formula, space group, case, functional, remark, result, measured
SrYCoO4, Cmcm, Amm2 order with 78% unlike pairs, AM05, -, DOS near EF (about ±0.4 eV) 0.395 states/eV per atom; spin polarization near the Fermi level -54.95 %; largest local magnetic moment (spin contribution) 0.818 μB, -
Sc2AlN3, P-3m1, -1% uniaxial strain along [11-20], DFT (PBEsol), -, mean ε_trans 0.224 %, -
CoAuCu₂Sn₄, P3m1, -2% [11-20] uniaxial strain, DFT (PBE), -, mean ε_trans 0.704 %, -
VTaC2, P4/mmm, -, DFT (PBEsol), -, formation energy per atom -0.5 eV per atom, -
TaWTe4, -, "sheet, +1% biaxial strain in its plane", DFT (PBEsol), -, DOS near EF (about ±0.2 eV) 0.663 states/eV per atom; strain energy per atom 1.972 meV atom⁻¹; average in-plane stress (tensile positive) 0.829 N/m, -
Sr₃Zr₂SnO₉, P4/mmm, -, rigid-ion Morse (force field), -, elastic stiffness c44 76.48 GPa; νH 0.260; polycrystalline longitudinal elastic wave velocity vl 7.399 km s⁻¹; shear sound speed (polycrystalline) 4.213 km s⁻¹; Debye temperature derived from elastic moduli 577.0 K, -
BiSb₃Se₆, R3m, -, SevenNet-l3i5+D3(BJ) (machine-learned potential), -, volume per atom 26 Å³/atom, -
rutile SnO2, P42/mnm, -, DFT (PBE), -, volume per atom 13 Å³/atom, volume 11.92 Å³/atom (diffraction)
InGaNAs, P3m1, -, DFT (PBEsol), -, density ρ 6.039 g/cm3; avg. NN distance rNN 2.131 angstrom; length of lattice vector a 3.746 angstrom; cell length c 6.188 angstrom; average N-site bond length (4 nearest neighbors) 2.170 angstrom, -
ReO3-type tungsten trioxide, -, -0.75% isotropic strain within the (110) plane, rVV10, without LO-TO splitting, maximum zone-center phonon frequency (no LO-TO splitting) 603 cm⁻¹, -
Ag₂CdGeSe₄, Aem2, -, DFT (r2SCAN), doubtful: it includes the strain energy of another functional's geometry, formation energy per atom -0.4 eV per atom, -
YScInN₃, I4mm, -, MACE-MPA-0 (machine-learned potential), -, elastic stiffness c44 109.4 GPa; νH 0.234; polycrystalline longitudinal elastic wave velocity vl 6.677 km s⁻¹; shear sound speed (polycrystalline) 3.934 km s⁻¹; Debye temperature derived from elastic moduli 548.8 K, -